Compound & Symmetry & Case & Theory & Remark & Result & measured \\
\hline
orthorhombic Na$_2$PtTe$_2$ (sodium platinum telluride) & Cmc2$_1$ & I$_{Te}$ defect (5-fold site), substitution level 1/12 & mBEEF & - & calculated max. energy gap near E$_F$ 0.878 eV; calculated E$_{gap}$ (HOMO-LUMO) 0.000 eV & - \\
rhombohedral ordered Mg$_{0.5}$Zn$_{0.5}$Ga$_2$O$_4$ & R3m & Ge$_{Ga}$ defect (4-fold site), substitution level 1/16 & r2SCAN & - & calculated max. energy gap near E$_F$ 2.367 eV; calculated E$_{gap}$ (HOMO-LUMO) 0.000 eV & undoped Mg0.5Zn0.5Ga2O4 (alloy, spinel, Fd-3m): optical gap 4.75 eV (single crystal, optical absorption) \\
orthorhombic ordered In$_{0.75}$Al$_{0.25}$As & Amm2 & neutral V$_{In}$ defect (site 2 of 2), 32 atoms per supercell & HSE06 & - & calculated max. energy gap near E$_F$ 0.680 eV; calculated E$_{gap}$ (HOMO-LUMO) 0.000 eV & - \\
monoclinic Sr$_2$LuBiO$_6$ (strontium lutetium bismuth oxide) & C2/m & - & vdW-DF-cx & doubtful & calculated max. energy gap near E$_F$ 2.052 eV & - \\
scheelite-type scandium orthovanadate & I4$_1$/a & Ga$_{V}$ defect, substitution level 1/8 & DD-RSH-CAM & - & calculated max. energy gap near E$_F$ 2.695 eV; calculated E$_{gap}$ (HOMO-LUMO) 0.000 eV; total spin magnetic moment of the cell 2 μ_B; highest spin moment of any atom 0.442 μ_B & undoped ScVO4 (I41/amd): optical gap 3.49 eV (77 K, lowest band of the luminescence excitation spectrum) \\
Ga2AlB2P5 & Cm & Sn substituting for Ga (site 2 of 2), 1 in 10 & N12 & - & calculated max. energy gap near E$_F$ 0.935 eV; calculated E$_{gap}$ (HOMO-LUMO) 0.000 eV & - \\
monoclinic Sc$_3$PdAg$_3$O$_8$ (scandium palladium silver oxide) & C2/m & Cd$_{Ag}$ defect (site 2 of 2), substitution level 1/6 & HSE06 & doubtful: the cells may differ in a second way, such as a distortion that only some of them made, so their differences needn't come from the stated change & calculated max. energy gap near E$_F$ 1.285 eV & - \\
AgIn5Te8 & P-42m & - & DSH & - & calculated max. energy gap near E$_F$ 1.258 eV; calculated E$_{gap}$ (HOMO-LUMO) 1.258 eV & band gap 1.11 eV (optical) \\
Na2LiTlCl6 & R3 & - & HISS & - & calculated max. energy gap near E$_F$ 4.599 eV; calculated E$_{gap}$ (HOMO-LUMO) 4.599 eV & - \\
RbMgCrF6 & P312 & K substituting for Rb, 25% K & SCAN0 & - & calculated max. energy gap near E$_F$ 7.795 eV; calculated E$_{gap}$ (HOMO-LUMO) 7.795 eV; total spin magnetic moment of the cell 12 μ_B; highest spin moment of any atom 2.871 μ_B & - \\
2H-copper(I) gallium oxide & P6$_3$/mmc & neutral V$_{Cu}$ defect, 32 atoms per supercell & r2SCAN & - & calculated max. energy gap near E$_F$ 1.679 eV; calculated E$_{gap}$ (HOMO-LUMO) 0.000 eV & undoped CuGaO2 (phase not stated): optical gap 3.6 eV (direct absorption edge, at F and L points) \\
monoclinic bismuth disulfide & C2/m & - & r2SCANh & - & calculated max. energy gap near E$_F$ 1.787 eV; calculated E$_{gap}$ (HOMO-LUMO) 1.787 eV & optical gap 1.1 eV (at an unstated temperature, by UV-Vis-NIR spectroscopy) \\
monoclinic VAl$_2$Cl$_8$ (vanadium aluminum chloride) & C2/c & neutral native vanadium interstitial, 44 atoms per supercell & HSE06+D3(BJ) & - & calculated max. energy gap near E$_F$ 2.681 eV; calculated E$_{gap}$ (HOMO-LUMO) 2.681 eV; total spin magnetic moment of the cell 11 μ_B; highest spin moment of any atom 2.631 μ_B & - \\
orthorhombic Ga$_2$BiSbO$_8$ & Cmmm & neutral V$_{Ga}$ defect, 48 atoms per supercell & HSE06 & doubtful & calculated max. energy gap near E$_F$ 0.991 eV & - \\
monoclinic ZrSSe & P2/m & - & DSH & - & calculated max. energy gap near E$_F$ 1.247 eV; calculated E$_{gap}$ (HOMO-LUMO) 1.247 eV & ZrSSe (alloy, P-3m1): band gap 1.32 eV (optical absorption) \\
monoclinic zinc diarsenide & - & Pb$_{Zn}$ defect (site 2 of 2), substitution level 1/8 & B3LYP & - & calculated max. energy gap near E$_F$ 0.858 eV; calculated E$_{gap}$ (HOMO-LUMO) 0.858 eV & undoped ZnAs2 (P21/c): band gap 0.98 eV (300 K, exciton line in transmission plus binding energy) \\
orthorhombic strontium hafnium oxide & Cmcm & In$_{Sr}$ defect (4-fold site), substitution level 1/8 & DD-RSH-CAM & - & calculated max. energy gap near E$_F$ 2.697 eV; calculated E$_{gap}$ (HOMO-LUMO) 2.223 eV; total spin magnetic moment of the cell 1 μ_B; highest spin moment of any atom 0.275 μ_B & undoped SrHfO3 (cubic perovskite, Pm-3m): band gap 6.1 eV \\
monoclinic SrScCuTe$_3$ (strontium scandium copper telluride) & P2$_1$/m & neutral V$_{Te}$ defect (4-fold site), 24 atoms per supercell & r2SCAN & - & calculated max. energy gap near E$_F$ 0.660 eV; calculated E$_{gap}$ (HOMO-LUMO) 0.660 eV & - \\
zinc-blende ZnSe & - & Mn$_{Zn}$ defect, substitution level 1/16 & r2SCAN+rVV10 & - & calculated max. energy gap near E$_F$ 1.712 eV; calculated E$_{gap}$ (HOMO-LUMO) 1.712 eV & undoped ZnSe (F-43m): band gap 2.8 eV (0 K) \\
MgPb3Se2Te2 & R3m & P substituting for Se (next to 3 Mg and 3 Pb), 1 in 8 & HSE06 & - & calculated max. energy gap near E$_F$ 0.682 eV; calculated E$_{gap}$ (HOMO-LUMO) 0.000 eV & - \\
tetragonal AgCuZnSiTe$_4$ & I$\bar{4}$ & Ge$_{Si}$ defect, substitution level 1/4 & HSE06 & - & calculated max. energy gap near E$_F$ 0.685 eV; calculated E$_{gap}$ (HOMO-LUMO) 0.685 eV & - \\
monoclinic YSc$_2$InN$_4$ (yttrium scandium indium nitride) & P2/m & - & GW (G0W0@r2SCAN) & - & calculated max. energy gap near E$_F$ 1.645 eV; calculated E$_{gap}$ (HOMO-LUMO) 1.645 eV & - \\
triclinic Cd$_5$ZnSe$_6$ (cadmium zinc selenide) & P1 & - & mBJ & - & calculated max. energy gap near E$_F$ 2.022 eV; calculated E$_{gap}$ (HOMO-LUMO) 2.022 eV & - \\
monoclinic NaCuMnSe$_2$ (sodium copper manganese selenide) & Cm & As$_{Se}$ defect (next to 1 Cu and 3 Mn), substitution level 1/12 & PBEsol & doubtful: it relaxed to a cell whose proportions differ from the given one's by over 8% & calculated max. energy gap near E$_F$ 0.448 eV; calculated E$_{gap}$ (HOMO-LUMO) 0.000 eV & - \\